## triclinic ordered BaSn₀.₂₅Ge₀.₇₅O₃ (#1)
GGA-PBEsol results
me*: 0.52 m₀

## Pa3P4 (I-43d)
r2SCAN meta-GGA results
lattice constant a: 8.292 angstrom
lab value: a = 8.242 Å (diffraction)

## rhombohedral CoRhF₆ (112̄0) surface (#148), slab thickness = 5.0 Å
HISS results
largest on-site spin moment: 3.193 μ_B

## monoclinic La₈AsP₃Se₄ (#5)
r2SCAN meta-GGA results
density of states N(E) averaged over approximately EF ± 0.4 eV: 0.401 states/eV per atom
E_mix (ref. La₂AsSe and La₂PSe, both C2/c): 0.642 meV per atom

## Sr2Au4CuSi3 (P-4m2), Ni substituting for Au (site 2 of 3), 1 in 12
GGA-PBEsol results
remark: doubtful: it relaxed to a cell whose proportions differ from the given one's by over 8%
density of states N(E) averaged over approximately EF ± 0.4 eV: 0.373 states/eV per atom

## W3MoC4, (100) film, about 7 Å thick ({11-20} on the underlying hexagonal axes), with Cr for the outermost Mo
HSE06 hybrid DFT results
remark: doubtful
near-EF spin polarization: -9.21 %
largest on-site spin moment: 2.181 μ_B

## tetragonal VMo₄Ir₅ (110) surface (#123), slab thickness = 5.8 Å
r2SCAN meta-GGA results
work function φ: 4.72 eV

## tetragonal PtCu₂Al (100) surface (#119), slab thickness = 7.5 Å
r2SCAN+SOC results
computed VBM–CBM gap: 0.00 eV

## orthorhombic Au₃Ag₂In (100) surface (#59), slab thickness = 9.6 Å
OFR2 results
density of states N(E) averaged over approximately EF ± 0.2 eV: 0.331 states/eV per atom

## orthorhombic ScPtGaAl (#36)
r2SCAN meta-GGA results
density of states N(E) averaged over approximately EF ± 0.4 eV: 0.371 states/eV per atom

## orthorhombic Co₃Si (010) surface (#63), slab thickness = 11.0 Å
r2SCAN meta-GGA results
remark: doubtful: it includes the strain energy of another functional's geometry
surface energy per unit area: 2.35 J m⁻²

## Sr2AgGa (P4/mmm), (110) surface, 8.1 Å film
GGA-PBEsol results
work function φ: 2.99 eV